Computed values

crystal & space group & system & functional & remark & result & measured \\
\hline
keatite (SiO$_{2}$) & P4$_{3}$2$_{1}$2 & -4.5% uniaxial strain along [110], other dimensions held & DFT (r2SCAN) & - & calculated smallest valence-to-conduction band gap at the same k-point 6.349 eV & unstrained SiO2 (P42/mnm): optical gap 8.75 eV (single crystal, 290 K, optical absorption threshold) \\
Ba$_{3}$ZnO$_{4}$ & Amm2 & - & MS1 & - & calculated smallest valence-to-conduction band gap at the same k-point 2.192 eV & - \\
ordered W$_{0.25}$Mo$_{0.75}$S$_{0.5}$Te$_{1.5}$ & Imm2 & - & r2SCAN+rVV10 & - & calculated smallest valence-to-conduction band gap at the same k-point 0.644 eV & - \\
HfTi3O8 & Immm & - & hybrid DFT (HSE06) & - & calculated smallest valence-to-conduction band gap at the same k-point 3.791 eV & - \\
NaC & Immm & - & TASK & - & calculated smallest valence-to-conduction band gap at the same k-point 4.630 eV & - \\
Sn$_{2}$SiSSe$_{5}$ & P3m1 & - & hybrid DFT (HSE06) & - & calculated smallest valence-to-conduction band gap at the same k-point 1.379 eV & - \\
K$_{3}$In$_{2}$Br$_{5}$ & I4/mmm & -3.6% biaxial strain in the (100) plane, other dimensions held & evGW@r2SCAN & - & calculated smallest valence-to-conduction band gap at the same k-point 2.993 eV & - \\
AgInOS & P21/c & - & GAM & doubtful: this method may have relaxed the cell to another structure than the given one & calculated smallest valence-to-conduction band gap at the same k-point 0.764 eV & - \\
Al$_{2}$Se$_{3}$ & Pna2$_{1}$ & +1.6% uniaxial strain along [100], other dimensions held & TPSSh & - & calculated smallest valence-to-conduction band gap at the same k-point 1.749 eV & unstrained Al2Se3 (wurtzite, P63mc): band gap 3.1 eV (298 K) \\
Ag2ZnSiSSe3 & Cm & -1.2% biaxial strain in the (001) plane & B3LYP & - & calculated smallest valence-to-conduction band gap at the same k-point 2.317 eV & - \\
C$_{6}$H$_{4}$BCl$_{3}$N$_{2}$Te & C2/m & on the lattice of C6H4BCl3N2Se & HSE06+D3(BJ) & - & calculated smallest valence-to-conduction band gap at the same k-point 2.098 eV; direction-averaged hole mass m$_{h}$ (harmonic mean) 1.145 m_0 & - \\
C4Cl3CoO4Si & R3 & - & vdW-DF-cx & - & calculated smallest valence-to-conduction band gap at the same k-point 3.870 eV & - \\